Task: estimate the GGA-PBEsol result for TaMo (Cmmm).
Answer: volume 16.4 Å³ per atom

Task: estimate the SevenNet-l3i5+D3(BJ) (machine-learned potential) result for antifluorite sodium oxide.
Answer: volume 13.8 Å³ per atom
When it is measured, the volume is 14.25 Å³/atom (diffraction).

Q: What does GGA-PBE give for HfZrGeSiO8 (I-4)?
A: The volume is 10.4 Å³ per atom.

Q: What does PBE+D3(BJ) give for SbScSe2Te (R3m)?
A: The volume is 26.2 Å³ per atom.

Q: What does GGA-PBE give for MgGeTi2O6 (R3)?
A: The volume is 11.3 Å³ per atom.

Q: What does PET-OMat-S (machine-learned potential) give for rock-salt NbC (Fm-3m)?
A: The volume is 11.4 Å³ per atom.
When it is measured, the volume is 11.16 Å³/atom (diffraction).

Q: What does GGA-PBE give for HfPdSi (Pnma)?
A: The volume is 16.3 Å³ per atom.
Experiment gives it a volume of 16.05 Å³/atom (diffraction).

Q: What does r2SCAN+rVV10 give for AlInN4Sc2 (Pmm2)?
A: The volume is 11.0 Å³ per atom.

Task: estimate the PBE+D3(BJ) result for 1T-Nb2CS2 (P-3m1).
Answer: volume 15.3 Å³ per atom
Experimentally, it has a volume of 15.82 Å³/atom (diffraction).

Task: estimate the TPSS result for AlAs3GaIn4P3 (Cm).
Answer: volume 25.7 Å³ per atom

Task: estimate the GFN1-xTB (tight binding) result for AlIn3N4 (C2/m).
Answer: volume 13.3 Å³ per atom

Q: What does PET-OMAD-S (machine-learned potential) give for tetragonal potassium bifluoride?
A: The volume is 13.4 Å³ per atom.
When it is measured, the volume is 13.68 Å³/atom (diffraction).

Task: estimate the GGA-PBEsol result for Pb5S4Te (I4/m).
Answer: volume 27.2 Å³ per atom

Q: What does GGA-PBE give for Al2AsP (R3m)?
A: The volume is 22.2 Å³ per atom.

Task: estimate the GGA-PBEsol result for aluminum chloride (AlCl3) (Pm-3m).
Answer: volume 24.9 Å³ per atom
Measurements on AlCl3 (C2/m) find a volume of 22.09 Å³/atom (diffraction).

Task: estimate the r²SCAN result for InAl2P3 (P3m1).
Answer: volume 22.2 Å³ per atom

Task: estimate the GGA-PBEsol result for As2N5P (Cm).
Answer: volume 10.6 Å³ per atom

Q: What does r²SCAN give for GeMgO6Sc2 (P2_1/c)?
A: The volume is 10.0 Å³ per atom.

Task: estimate the GGA-PBE result for Cd6SeTe5 (P31m).
Answer: volume 35.1 Å³ per atom

Q: What does PET-MAD-S 1.6 (machine-learned potential) give for GaPt2Sb (Pmn2_1)?
A: The volume is 18.0 Å³ per atom.

Task: estimate the EAM (force field) result for Mo5Ti (P4/mmm).
Answer: volume 15.8 Å³ per atom

Q: What does GGA-PBEsol give for HgTe (F-43m)?
A: The volume is 34.6 Å³ per atom.
Experiment gives HgTe (F-43m) a volume of 33.85 Å³/atom (diffraction).

Task: estimate the MACE-MPA-0 (machine-learned potential) result for Hf3O6Sr (R3m).
Answer: volume 13.3 Å³ per atom

Q: What does PBEsol+D3(BJ) give for CNH6F (R3m)?
A: The volume is 8.0 Å³ per atom.